formula & space group & case & method & result & experiment \\
\hline
zinc blende gallium antimonide & - & - & PBEsol on HSE06 bands + spin-orbit coupling & isotropic average of the electron mobility at T = 300 K 36400 cm²/Vs; hole mobility at 300 K averaged over x, y and z 918.9 cm²/Vs & electron mobility = 0.5 m²/(V s) (zinc blende, 298 K), hole mobility = 1400 cm²/(V s) (ZnS type) \\
rhombohedral AgCuSn & No. 160 & - & DFT (PBEsol) & DOS within ~0.2 eV of EF 0.331 states/eV per atom; average Fermi velocity 9.404 10⁵ m/s; G_Hill 21.47 GPa; E_Hill 59.67 GPa; second-order elastic constant C11 103.9 GPa; second-order elastic constant C12 76.14 GPa & - \\
wurtzite BeO & P63mc & at 10 GPa & HSE03 & calculated energy band gap 9.7 eV & BeO (P63mc) at ambient pressure: band gap = 10.5 eV \\
orthorhombic BaSi (barium monosilicide) & No. 63 & - & DFT (PBEsol) & unit-cell parameter a 4.950 angstrom; b 11.89 angstrom; cell length c 4.081 angstrom; ρ_calc 4.573 g/cc; nearest-neighbor distance averaged over all atoms 2.910 angstrom & a = 5.028, b = 11.929, c = 4.131 Å (diffraction, on the paper's own axes), density = 4.433 g/cm³ (X-ray) \\